First-principles data

IrNi3Ge2Si2 (space group Pm, No. 6), -1.2% uniaxial strain along [001]; r2SCAN meta-GGA; lattice constant a 5.280 Å; lattice constant b 3.437 Å; lattice constant c 5.821 Å; density 8.956 g/cm³; mean distance to the nearest neighbour 2.330 Å; shortest distance from Ni to its first shell of neighbours 2.266 Å
NbSn3S5Se3 (space group Cm, No. 8), at 1 GPa; r2SCAN meta-GGA; lattice constant a 12.81 Å; lattice constant b 7.525 Å; lattice constant c 7.350 Å; density 4.843 g/cm³; mean distance to the nearest neighbour 2.542 Å; shortest distance from Nb to its first shell of neighbours 2.426 Å
Ta4InGa (space group C2/m), +2% biaxial strain in the (001) plane; r2SCAN meta-GGA; lattice constant a 9.857 Å; lattice constant b 3.484 Å; lattice constant c 6.854 Å; density 13.74 g/cm³; mean distance to the nearest neighbour 2.829 Å; shortest distance from In to its first shell of neighbours 2.934 Å
RbAgC2 (space group P4/mmm, No. 123); HSE06 hybrid DFT; lattice constant a 4.556 Å; lattice constant c 5.316 Å; density 3.272 g/cm³; mean distance to the nearest neighbour 1.949 Å
m-hafnium oxide; DFT (PBEsol); lattice constant a 5.078 Å; lattice constant b 5.157 Å; lattice constant c 5.246 Å; density 10.32 g/cm³; mean distance to the nearest neighbour 2.065 Å; β of the conventional cell 99.65 ° [measured: a = 5.116, b = 5.172, c = 5.295 Å (on the paper's own axes), density = 10.108 g/cm³ (monoclinic, baddeleyite type, 298 K, X-ray density)]
CoCu4Al2 (space group R-3m, No. 166); DFT (PBEsol); lattice constant a 2.638 Å; lattice constant c 42.02 Å; density 7.220 g/cm³; mean distance to the nearest neighbour 2.482 Å
Hg3Mg5S7Se (space group P3m1), +2% biaxial strain in the (0001) plane; r2SCAN meta-GGA; lattice constant a 4.194 Å; lattice constant c 26.08 Å; density 4.291 g/cm³; mean distance to the nearest neighbour 2.491 Å; shortest distance from Se to its first shell of neighbours 2.548 Å; longest distance from Se to its first shell of neighbours 2.690 Å
SrMoS3 (space group Pm-3m, No. 221), at 4.5 GPa; r2SCAN meta-GGA; lattice constant a 4.685 Å; density 4.518 g/cm³; mean distance to the nearest neighbour 2.537 Å; shortest distance from Mo to its first shell of neighbours 2.342 Å; longest distance from Mo to its first shell of neighbours 2.342 Å; change in volume -4.209 %
Co2Cu2Al3 (space group I4mm, No. 107); r2SCAN meta-GGA; lattice constant a 2.913 Å; lattice constant c 19.74 Å; density 6.463 g/cm³; mean distance to the nearest neighbour 2.462 Å
Re2GaC (space group P63/mmc, No. 194); r2SCAN meta-GGA; lattice constant a 2.865 Å; lattice constant c 14.04 Å; density 15.12 g/cm³; mean distance to the nearest neighbour 2.285 Å; shortest distance from Ga to its first shell of neighbours 2.708 Å; longest distance from Ga to its first shell of neighbours 2.865 Å
SnCdSSe (space group P2/m, No. 10), -2.4% biaxial strain in the (001) plane; r2SCAN meta-GGA; lattice constant a 6.838 Å; lattice constant b 3.995 Å; lattice constant c 7.219 Å; density 6.087 g/cm³; mean distance to the nearest neighbour 2.817 Å; shortest distance from Cd to its first shell of neighbours 2.777 Å
C18H12Br4 (space group P-1); r2SCAN+D3(BJ); lattice constant a 7.067 Å; lattice constant b 7.498 Å; lattice constant c 8.933 Å; density 2.119 g/cm³; mean distance to the nearest neighbour 1.234 Å; shortest distance from C to its first shell of neighbours 1.080 Å
TiNb4N5 (space group C2/m, No. 12); r2SCAN meta-GGA; lattice constant a 10.35 Å; lattice constant b 3.043 Å; lattice constant c 7.667 Å; density 7.719 g/cm³; mean distance to the nearest neighbour 2.152 Å; β of the conventional cell 119.3 °
HfS2Br2 (space group C2/m, No. 12), +3% biaxial strain in the (001) plane; HSE06+D3; lattice constant a 6.895 Å; lattice constant b 12.31 Å; lattice constant c 7.061 Å; density 4.783 g/cm³; mean distance to the nearest neighbour 2.422 Å; shortest distance from S to its first shell of neighbours 2.048 Å
Sc2Ni2O7 (space group Fd-3m, No. 227); r2SCAN meta-GGA; lattice constant a 9.473 Å; density 4.990 g/cm³; mean distance to the nearest neighbour 1.911 Å
LiAgPbN2 (space group P-4m2, No. 115); DFT (PBEsol); lattice constant a 3.836 Å; lattice constant c 5.021 Å; density 7.865 g/cm³; mean distance to the nearest neighbour 2.253 Å